DFT-HSE06 run on FeCoB2 (space group Imm2), on the lattice of FeRuB2 finished: magnetic moment = 0.75 μB per atom
DFT-PBEsol run on MgV2S6 (space group C2/m) finished: bulk modulus = 31 GPa
vdW-DF3-opt2 run on KLiBeTe2 (space group P3m1) finished: volume = 26.5 Å³ per atom
PET-OMat-S (machine-learned potential) run on Zr3Al3Si2C4 (space group P-3m1) finished: bulk modulus = 142 GPa
DFT-PBEsol run on TiMo2 (space group Fd-3m) finished: bulk modulus = 208 GPa
DFT-HSE06 run on Ga3AlN3Sb (space group Cm), +2.4% biaxial strain in the (001) plane finished: volume = 14.7 Å³ per atom
DFT-r2SCAN run on Ta4TiVN6 (space group P-6) finished: phonon-limited resistivity at 300 K = 24.3 μΩ cm
mBEEF run on C15 TaV2 (space group Fd-3m), -2% uniaxial strain along [110] finished: volume = 14.6 Å³ per atom; vs observed: unstrained TaV2 (Fd-3m): volume 15.29 Å³/atom (diffraction)
SG4 run on CdZn3W4O16 (space group P2), +2% biaxial strain in the (100) plane finished: mean electronic relative permittivity = 5.096, long-wavelength refractive index (mean over directions) = 2.257
MN15-L run on LiNbO2 (space group P63/mmc) finished: calculated smallest direct gap = 1.917 eV
CHGNet 0.3.0 (machine-learned potential) run on WO3 (space group Pm-3m) (remark: without LO-TO splitting) finished: highest zone-center phonon = 506 cm⁻¹
DFT-r2SCAN run on K2TiCl2I4 (space group C2/m), on the lattice of K2HfCl2I4 finished: calculated band gap = 1.03 eV
DFT-r2SCAN run on NaAgAu2Se2 (space group C2/m) finished: lowest optical phonon at the zone centre (negative if imaginary) = -52.34 cm⁻¹, mean electronic relative permittivity = 6.508, long-wavelength refractive index (mean over directions) = 2.551
DFT-r2SCAN run on Cu2HgSnSeTe3 (space group Cm) finished: volume = 28.8 Å³ per atom
DFT-PBEsol run on MgSnTe2 (space group R-3m), at 0.5 GPa (remark: without LO-TO splitting) finished: highest zone-center phonon = 248 cm⁻¹
DFT-r2SCAN run on ZnO (space group I4cm), -4.5% biaxial strain in the (110) plane, other dimensions held finished: mean distance to the nearest neighbour = 1.848 Å, shortest distance from O to its first shell of neighbours = 1.837 Å, longest distance from O to its first shell of neighbours = 1.966 Å
DFT-r2SCAN run on Sr2PdPtSb2 (space group Pc) finished: volume = 26.9 Å³ per atom
DFT-r2SCAN run on MnCo2Ge (space group Fm-3m), +1.6% uniaxial strain along [111], other dimensions held finished: mean distance to the nearest neighbour = 2.466 Å, shortest distance from Mn to its first shell of neighbours = 2.467 Å, longest distance from Mn to its first shell of neighbours = 2.498 Å
DFT-PBEsol run on CaCdZn2S4 (space group Amm2), -0.75% uniaxial strain along [100] (remark: without LO-TO splitting) finished: highest zone-center phonon = 325 cm⁻¹
SevenNet-0 (machine-learned potential) run on Sn2HfGeN4 (space group Cm) finished: lowest optical phonon at the zone centre (negative if imaginary) = 61.74 cm⁻¹
OFR2 run on BaCu2Ni (space group R3m) finished: volume = 20.0 Å³ per atom
DFT-HSE06 run on InGa2Al (space group R-3m) finished: formation energy = 0.09 eV per atom
DFT-HSE06 run on Cs3Li3P2 (space group R-3m) finished: formation energy = -0.47 eV per atom
AM05 run on Ba2AgCu (space group R3m) finished: density of states within about 0.2 eV of the Fermi level = 0.517 states/eV per atom, mean Fermi velocity = 4.405 10⁵ m/s